Calculated properties

Mg5Cd2Se7 (Immm) / PET-OMat-S (machine-learned potential) / Debye temperature from elastic wave velocities 324.2 K
monoclinic Al3CuTi2 (Cm, no. 8), Al-site Zn (Zn_Al) (next to 4 Al, 2 Cu and 6 Ti), 8.33% Zn doping / PBEsol / electronic density of states near the Fermi level (within about 0.4 eV) 0.746 states/eV per atom
tetragonal CoMnEuAs2 (I-4m2, no. 119), (100) surface plane, 5.9 Å slab / PBEsol / mean nearest-neighbour distance 2.436 Å / film thickness t from the outermost nuclear positions 4.524 Å / shortest nearest-neighbor distance 2.217 Å
disilicon dinitride oxide, (110)-oriented film, approximately 9 Å thick, with P on the outermost N sites / HSE06@PBE / E_vac − E_VBM 6.41 eV
η-Sn4Au (Ccce, no. 68), (110) surface plane, 8.6 Å slab / PBEsol / work function 4.15 eV
skippenite (Bi2Se2Te) (R-3m), sheet, 3 layers / PBE+D3(BJ) / E_vac − E_VBM 5.45 eV
tetragonal TiHfPbSrO6 (I-4, no. 82) / WC (remark: doubtful: it includes the strain energy of another functional's geometry) / mixing enthalpy with respect to I4/m Sr2HfTiO6 and I4/m Pb2HfTiO6 -0.791 meV atom⁻¹
orthorhombic CdLi2SiO4 (C2221, no. 20) / PBE / cell volume per atom 12.1 A^3/atom [measured: CdLi2SiO4 (Pnma): volume 11.11 Å³/atom (diffraction)]
rhombohedral magnesium silicon nitride (R3m, no. 160), (11-20) surface plane, 4.6 Å slab / PBE / conduction band minimum below the vacuum level 3.78 eV
rhombohedral In3Au2Sb (R3m, no. 160), neutral Au vacancy (V_Au) (next to 7 In and 1 Sb), (0001) biaxial strain ε = +2% (indexed on the ordered crystal's axes), 24 atoms per cell, elemental reference states / PBE+D3(BJ) (remark: doubtful: it includes the strain energy of another functional's geometry) / E_form 0.89 eV
tetragonal FeMnVTi (P4mm, no. 99) / PBEsol / ΔH_f -0.35 eV/atom
orthorhombic Bi2Ca (Cmcm, no. 63), (001) surface plane, 4.5 Å slab / PBEsol / work function 3.76 eV